First-principles data

crystal & symmetry & system & measured & method & remark & result \\
\hline
TaSeS & P2/m & - & - & DFT-r2SCAN & doubtful: it includes the strain energy of another functional's geometry & ΔE$_f$ -1.05 eV per atom \\
Cd4MgS3Te2 & R3m & - & - & DFT-PBEsol & without LO-TO splitting & top zone-centre optical mode 348 cm⁻¹ \\
ScAl3N4 & R3m & +0.75% biaxial strain in the (0001) plane & - & DFT-r2SCAN & - & length of lattice vector a 3.190 Å; unit-cell edge length c 31.38 Å; ρ$_{calc}$ 3.278 g/cm³; mean NN distance 1.916 Å; shortest center-to-vertex distance in the Al coordination polyhedron 1.888 Å; longest Al–neighbour distance in the first coordination sphere 1.939 Å \\
ordered InP$_{0.5}$As$_{0.25}$Sb$_{0.25}$ & P3m1 & -1% (0001) biaxial strain & - & PET-OMAD-S (machine-learned potential) & - & elastic strain energy 1.821 meV atom⁻¹; mean biaxial stress (tension positive) -1.051 GPa \\
Mn$_{10}$PbSi & C2/m & - & - & HSE12s & doubtful: it relaxed to a cell whose proportions differ from the given one's by over 8% & computed E$_{gap}$ 0.00 eV \\
Sr$_2$IrH$_5$ & I4mm & - & - & RPA@r2SCAN & - & ΔE$_f$ -0.62 eV per atom \\
Ti4PtCu & P4/mmm & - & - & EAM (force field) & without LO-TO splitting & top zone-centre optical mode 268 cm⁻¹ \\
In$_2$Ga$_4$PBi$_5$ & P3m1 & - & - & DFT (LDA) & - & atomic volume 30.4 Å3/atom \\
AlSb & P4$_2$/mnm & in the unit cell of GaSb & - & DFT-HSE06 & - & lowest zone-centre optic mode frequency (negative when imaginary) 18.23 cm⁻¹ \\
GaClBrI & P2$_1$/m & - & - & HSE06+D3 & - & ρ$_{calc}$ 3.216 g/cm³; mean NN distance 2.239 Å; length of lattice vector a 6.911 Å; unit-cell edge length b 7.224 Å; unit-cell edge length c 7.322 Å; ∠(a, c) of the conventional cell 118.2 degrees \\
β-Cu$_2$HgI$_4$ & I$\bar{4}$2m & - & - & DFT-HSE06 & - & largest normal-mode wavenumber at the simulation cell's Brillouin-zone center 126.1 cm⁻¹ \\
Ba$_3$SrO$_3$ & R3m & - & - & evGW0@r2SCAN & - & computed E$_{gap}$ 0.66 eV \\
TaV2N3 & R32 & - & - & optB88-vdW & - & atomic volume 9.5 Å3/atom \\
TiS & Cmcm & - & TiS (P63/mmc): density = 4.57 g/cm³ (x-ray) & DFT-r2SCAN & - & ρ$_{calc}$ 4.477 g/cm³; mean NN distance 2.476 Å; length of lattice vector a 3.265 Å; unit-cell edge length b 5.660 Å; unit-cell edge length c 6.418 Å; average nearest-neighbor distance at the 6-coordinate S site 2.476 Å \\
TiPtAu & I4mm & - & - & DFT-PBEsol & - & single-crystal elastic constant C13 151.2 GPa; single-crystal elastic constant C33 308.4 GPa; single-crystal elastic constant C44 86.35 GPa; ν$_{VRH}$ 0.367 \\
Pt3Ge & Pm-3m & on the lattice of Ni3Ge & - & DFT-HSE06 & - & electronic density of states near the Fermi level (within about 0.2 eV) 0.209 states/eV per atom; mean magnitude of the group velocity on the Fermi surface 5.785 10⁵ m/s \\
ordered Co$_2$Si$_{0.5}$Ge$_{0.5}$ & P4/mmm & - & - & DFT-PBEsol & doubtful & magnetic moment per atom 0.14 μB per atom \\
ordered LiNbSe$_{1.5}$S$_{0.5}$ & P3m1 & - & - & PET-OMAD-S+D3(BJ) (machine-learned potential) & - & atomic volume 16.1 Å3/atom \\
anhydrous copper nitroprusside (FeCuC$_5$N$_6$O) & - & -1.2% (001) biaxial strain & - & DFT-HSE06 & doubtful: two programs disagree under PBEsol & shortest center-to-vertex distance in the N coordination polyhedron 1.112 Å \\
SnH4 & C2/c & at 1 GPa & - & r2SCAN+D3(BJ) & - & lowest zone-centre optic mode frequency (negative when imaginary) 38.51 cm⁻¹ \\
Cu3Sc3SeS5 & P31m & - & - & rev-vdW-DF2 & doubtful: it includes the strain energy of another functional's geometry & ΔE$_f$ -1.15 eV per atom \\
Bi4Se3 & R-3m & - & volume = 30.08 Å³/atom (diffraction) & vdW-DF3-opt2 & - & atomic volume 30.5 Å3/atom \\
YScIn$_2$N$_4$ & P$\bar{4}$2m & - & - & DFT-PBEsol & doubtful & mean electronic dielectric constant ε$_∞$ 7.063; direction-averaged n(0) 2.658 \\
Ba2HfTiRh2Sb4 & C222 & - & - & DFT-PBEsol & - & elastic-constant Debye temperature T$_D$ 131.8 K \\
InTe & Fm-3m & - & - & DFT-PBEsol & - & electronic density of states near the Fermi level (within about 0.2 eV) 0.461 states/eV per atom; mean magnitude of the group velocity on the Fermi surface 10.10 10⁵ m/s \\
AlB$_2$P$_2$Sb & P3m1 & - & - & DFT-PBEsol & - & bulk modulus K 107 GPa \\
Na3CuAgAuC6 & Cm & - & - & DFT-r2SCAN & - & electron effective mass 0.32 m_0 \\
ScInSe$_2$ & P6$_3$/mmc & +2% (0001) biaxial strain & - & DFT (LDA) & doubtful: the gap is so narrow that the bands may be crossed or inverted & computed direct band gap 0.715 eV \\
Ge$_2$W & I4/mmm & - & - & DFT-PBEsol & - & phonon-limited basal-plane resistivity at 300 K 43.58 micro-ohm cm; ρ$_c$ (phonon-limited, 300 K) 23.36 micro-ohm cm; electron-phonon coupling strength λ 0.438; mean free path l$_e$ of conduction electrons at 300 K 8.049 nm \\
ordered ZnS$_{0.4}$Se$_{0.6}$ & Imm2 & under uniaxial strain of +1.2% in the [010] direction & ZnS0.4Se0.6 (alloy, F-43m): band gap = 2.83 eV (film, optical transmittance) & OFR2 & - & computed direct band gap 1.621 eV \\
Ca$_3$Zn$_5$S$_7$Se & P3m1 & - & - & DFT-PBEsol & - & ΔE$_f$ -1.13 eV per atom \\
NbAu & P4/nmm & - & - & DFT-HSE06 & without LO-TO splitting & top zone-centre optical mode 247 cm⁻¹ \\